First-principles data

Task: estimate the LDA result for SnSSe in Cm, #8 (uniaxial strain ∥ [010]: +1%).
Answer: computed minimum vertical band gap 0.558 eV

Task: estimate the HSE06@PBE result for SnSiO4 in P2 (at 3 GPa).
Answer: computed minimum vertical band gap 4.041 eV

Task: estimate the HSE06@PBE result for Ga4PAs3 in Pm, #6 (pressurized to 0.5 GPa).
Answer: computed minimum vertical band gap 1.525 eV
Measurements on Ga4PAs3 (alloy, F-43m) find a band gap of 1.72 eV (film, photoluminescence).

Task: estimate the PBEsol result for Mg2CdZnO4 in P4/mmm, #123 ((110) in-plane biaxial strain of +1%).
Answer: computed minimum vertical band gap 2.051 eV

Task: estimate the GW (G0W0@PBE) result for InScN2 in P3m1, #156 (lattice parameters set to InGaN2 values).
Answer: computed minimum vertical band gap 2.517 eV

Task: estimate the HSE06@PBE result for Li3Bi in P63/mmc (+0.8% uniaxial strain along [11-20]).
Answer: computed minimum vertical band gap 1.518 eV

Q: What does PBEsol give for Hf3ZrO8 in P1, #1 (+1.5% shear deformation between [010] and [001])?
A: The computed minimum vertical band gap is 3.891 eV.

Q: What does PBE give for marcasite-type iron diphosphide?
A: The computed minimum vertical band gap is 0.718 eV.

Q: What does PBE give for Hg3Zn5S8 in P3m1 (+2% biaxial strain in the (0001) plane)?
A: The computed minimum vertical band gap is 0.525 eV.

Q: What does PBEsol give for hexagonal diamond silicon?
A: The computed minimum vertical band gap is 0.967 eV.
Experiment gives Si (phase not stated) a smallest direct gap of 3.4 eV (4 K).

Q: What does PBEsol give for gamma-triphosphorus pentanitride (pressurized to 6 GPa)?
A: The computed minimum vertical band gap is 3.050 eV.

Q: What does PBE give for Ba2TiSnO6 in Pmm2, #25 (uniaxial strain ∥ [001]: +1%)?
A: The computed minimum vertical band gap is 2.292 eV.